Simulation summary

* ordered ZnSe0.5S0.5 (space group P-4m2, No. 115): DFT (r2SCAN) calculated density 4.762 g/cm^3, mean nearest-neighbour (NN) spacing 2.372 Å, mean separation ⟨d⟩ between sulfur and its 4 closest neighbors 2.351 Å, mean separation ⟨d⟩ between selenium and its 4 closest neighbors 2.436 Å
* Ca4Po3Te (space group Pm-3m, No. 221), (001) plane strained biaxially by +1.2%: DFT (r2SCAN) calculated density 5.424 g/cm^3, mean nearest-neighbour (NN) spacing 3.237 Å, minimum first-shell distance around Ca 3.237 Å, longest Ca bond length in the first coordination shell 3.289 Å, strain perpendicular to the (001) plane -0.397 %
* Sr6Ir3ZnCd2 (space group Cm, No. 8): DFT (PBEsol) calculated density 5.766 g/cm^3, mean nearest-neighbour (NN) spacing 2.843 Å, a-axis lattice constant 7.803 Å, lattice constant b 13.49 Å, cell length c 8.053 Å, angle between the a and c axes of the conventional cell 108.9 °
* HfZrAl (space group Pm): DFT (r2SCAN) calculated density 7.949 g/cm^3, mean nearest-neighbour (NN) spacing 2.974 Å, mean separation ⟨d⟩ between zirconium and its 12 closest neighbors 3.097 Å, mean separation ⟨d⟩ between hafnium and its 12 closest neighbors 3.120 Å
* Ti2NiPd5 (space group I4/mmm, No. 139): DFT (r2SCAN) calculated density 10.00 g/cm^3, mean nearest-neighbour (NN) spacing 2.717 Å, a-axis lattice constant 5.458 Å, cell length c 7.652 Å, mean separation ⟨d⟩ between nickel and its 12 closest neighbors 2.721 Å, mean separation ⟨d⟩ between palladium and its 12 closest neighbors 2.721 Å
* TaW4Nb (space group Cmm2): DFT (r2SCAN) calculated density 16.91 g/cm^3, mean nearest-neighbour (NN) spacing 2.742 Å, a-axis lattice constant 3.192 Å, lattice constant b 4.546 Å, cell length c 13.66 Å, ⟨d_NN⟩ (Nb site, 8-fold coordination) 2.817 Å
* MgTiNiCu (space group F-43m, No. 216): DFT (r2SCAN) calculated density 5.830 g/cm^3, mean nearest-neighbour (NN) spacing 2.620 Å, a-axis lattice constant 6.051 Å, ⟨d_NN⟩ (Ti site, 8-fold coordination) 2.620 Å
* zinc-blende ZnTe, under uniaxial strain of -1.2% in the [110] direction: DFT (r2SCAN) calculated density 5.645 g/cm^3, mean nearest-neighbour (NN) spacing 2.638 Å, minimum first-shell distance around Te 2.638 Å, longest Te bond length in the first coordination shell 2.646 Å, average lateral strain 0.323 % [lab value: unstrained ZnTe (zincblende, F-43m): density = 5.636 g/cm³]
* MgY2O4 (space group Cmcm, No. 63): DFT (r2SCAN) calculated density 4.790 g/cm^3, mean nearest-neighbour (NN) spacing 2.197 Å, a-axis lattice constant 3.207 Å, lattice constant b 10.73 Å, cell length c 10.73 Å, ⟨d_NN⟩ (Mg site, 2-fold coordination) 2.072 Å
* RuMn (space group R-3m, No. 166): DFT (r2SCAN) (remark: not the ground state; doubtful) calculated density 10.63 g/cm^3, mean nearest-neighbour (NN) spacing 2.495 Å, a-axis lattice constant 2.601 Å, cell length c 24.97 Å, ⟨d_NN⟩ (Ru site, 12-fold coordination) 2.620 Å
* Eu2CuZn (space group R3m, No. 160): rVV10 calculated density 6.392 g/cm^3, mean nearest-neighbour (NN) spacing 2.825 Å, a-axis lattice constant 4.347 Å, cell length c 20.61 Å, ⟨d_NN⟩ (Eu site, 6-fold coordination) 3.151 Å
* FrRbSe3S (space group Cm, No. 8): DFT (PBEsol) calculated density 4.924 g/cm^3, mean nearest-neighbour (NN) spacing 2.691 Å, a-axis lattice constant 8.537 Å, lattice constant b 4.405 Å, cell length c 10.48 Å, angle between the a and c axes of the conventional cell 98.92 °
* ReB (space group Pnma): DFT (r2SCAN) calculated density 16.01 g/cm^3, mean nearest-neighbour (NN) spacing 2.002 Å, a-axis lattice constant 6.192 Å, lattice constant b 2.849 Å, cell length c 4.634 Å, ⟨d_NN⟩ (Re site, 7-fold coordination) 2.392 Å
* SrMoF6 (space group R-3, No. 148): DFT (PBEsol) calculated density 3.009 g/cm^3, mean nearest-neighbour (NN) spacing 2.008 Å, a-axis lattice constant 6.146 Å, cell length c 15.06 Å, ⟨d_NN⟩ (Sr site, 6-fold coordination) 2.395 Å
* CrPt4 (space group I4/m, No. 87): DFT (r2SCAN) (remark: not the ground state) calculated density 18.41 g/cm^3, mean nearest-neighbour (NN) spacing 2.758 Å, a-axis lattice constant 6.180 Å, cell length c 3.933 Å, ⟨d_NN⟩ (Cr site, 12-fold coordination) 2.766 Å
* SrBiSbSnO6 (space group R3, No. 146): DFT (PBEsol) calculated density 6.787 g/cm^3, mean nearest-neighbour (NN) spacing 2.152 Å, a-axis lattice constant 5.944 Å, mean separation ⟨d⟩ between antimony and its 6 closest neighbors 2.328 Å
* Ga3AlSb3As (space group Pm, No. 6): DFT (r2SCAN) calculated density 5.117 g/cm^3, mean nearest-neighbour (NN) spacing 2.563 Å, a-axis lattice constant 7.381 Å, lattice constant b 4.268 Å, cell length c 7.387 Å, angle between the a and c axes of the conventional cell 109.4 °
* ZrRuPtZn (space group Pmmm, No. 47): DFT (r2SCAN) calculated density 12.04 g/cm^3, mean nearest-neighbour (NN) spacing 2.700 Å, a-axis lattice constant 3.525 Å, lattice constant b 4.091 Å, cell length c 4.329 Å, ⟨d_NN⟩ (Pt site, 14-fold coordination) 2.923 Å
* SrLaSbS (space group R3m): hybrid DFT (HSE06) calculated density 4.984 g/cm^3, mean nearest-neighbour (NN) spacing 3.115 Å, a-axis lattice constant 4.483 Å, cell length c 21.85 Å, ⟨d_NN⟩ (Sb site, 6-fold coordination) 3.218 Å
* zinc monoarsenide (space group P-1, No. 2): DFT (r2SCAN) calculated density 5.601 g/cm^3, mean nearest-neighbour (NN) spacing 2.438 Å, a-axis lattice constant 4.186 Å, lattice constant b 4.190 Å, cell length c 5.824 Å, ⟨d_NN⟩ (As site, 5-fold coordination) 2.544 Å
* K6Au4BrCl (space group I4/mmm, No. 139): DFT (r2SCAN) calculated density 5.247 g/cm^3, mean nearest-neighbour (NN) spacing 3.362 Å, a-axis lattice constant 5.508 Å, cell length c 23.73 Å, mean separation ⟨d⟩ between potassium and its 8 closest neighbors 3.391 Å
* A15 triniobium germanide, under uniaxial strain of -1.5% in the [110] direction: DFT (r2SCAN) calculated density 8.578 g/cm^3, mean nearest-neighbour (NN) spacing 2.619 Å, longest Ge bond length in the first coordination shell 2.882 Å, average lateral strain 0.628 % [lab value: unstrained Nb3Ge (β-W type, Pm-3n): density = 8.47 g/cm³ (X-ray density)]
* Au6ZnCu2 (space group P-1, No. 2): DFT (PBEsol) calculated density 16.46 g/cm^3, mean nearest-neighbour (NN) spacing 2.668 Å, a-axis lattice constant 4.029 Å, lattice constant b 6.085 Å, cell length c 6.309 Å, mean separation ⟨d⟩ between copper and its 12 closest neighbors 2.734 Å
* MgSiN2 (space group P3m1): DFT (r2SCAN) calculated density 3.090 g/cm^3, mean nearest-neighbour (NN) spacing 1.778 Å, a-axis lattice constant 3.082 Å, cell length c 5.251 Å, d_avg (Si site to first-shell neighbours) 1.633 Å [lab value: MgSiN2 (Pna21): density = 3.12 g/cm³ (X-ray density, X-ray powder diffraction)]
* MgCd2SeSTe (space group Cm, No. 8): DFT (PBEsol) calculated density 4.787 g/cm^3, mean nearest-neighbour (NN) spacing 2.551 Å, mean separation ⟨d⟩ between sulfur and its 4 closest neighbors 2.522 Å, mean separation ⟨d⟩ between selenium and its 4 closest neighbors 2.624 Å
* HfPd3 (space group Pm-3m, No. 221): DFT (r2SCAN) calculated density 13.10 g/cm^3, mean nearest-neighbour (NN) spacing 2.815 Å, a-axis lattice constant 3.981 Å, ⟨d_NN⟩ (Hf site, 12-fold coordination) 2.815 Å
* Al4As3Bi (space group P-43m, No. 215): DFT (r2SCAN) calculated density 4.503 g/cm^3, mean nearest-neighbour (NN) spacing 2.513 Å, a-axis lattice constant 5.845 Å, ⟨d_NN⟩ (Al site, 4-fold coordination) 2.533 Å
* Ca2Mg4PdPt3 (space group Amm2): DFT (r2SCAN) calculated density 7.027 g/cm^3, mean nearest-neighbour (NN) spacing 2.745 Å, a-axis lattice constant 5.887 Å, lattice constant b 5.889 Å, cell length c 11.85 Å, mean separation ⟨d⟩ between platinum and its 5 closest neighbors 2.648 Å
* antiperovskite La3AlN (space group Pm-3m, No. 221): DFT (r2SCAN) calculated density 5.729 g/cm^3, mean nearest-neighbour (NN) spacing 2.761 Å, a-axis lattice constant 5.100 Å, ⟨d_NN⟩ (N site, 6-fold coordination) 2.550 Å [lab value: a = 5.095 Å (X-ray powder diffraction)]
* LaIrGe (space group P-6m2, No. 187): DFT (r2SCAN) calculated density 9.883 g/cm^3, mean nearest-neighbour (NN) spacing 2.732 Å, a-axis lattice constant 4.266 Å, cell length c 4.305 Å, ⟨d_NN⟩ (Ir site, 3-fold coordination) 2.463 Å
* Sc2O3 (space group C2/m): DFT (r2SCAN) calculated density 3.808 g/cm^3, mean nearest-neighbour (NN) spacing 2.032 Å, a-axis lattice constant 11.82 Å, lattice constant b 3.152 Å, cell length c 6.756 Å, angle between the a and c axes of the conventional cell 107.2 ° [lab value: Sc2O3 (body-centred cubic, Ia-3): density = 3.864 g/cm³]
* SrTa2Pt2 (space group I4/mmm, No. 139): DFT (r2SCAN) calculated density 12.62 g/cm^3, mean nearest-neighbour (NN) spacing 2.776 Å, a-axis lattice constant 4.574 Å, cell length c 10.57 Å, ⟨d_NN⟩ (Ta site, 4-fold coordination) 2.596 Å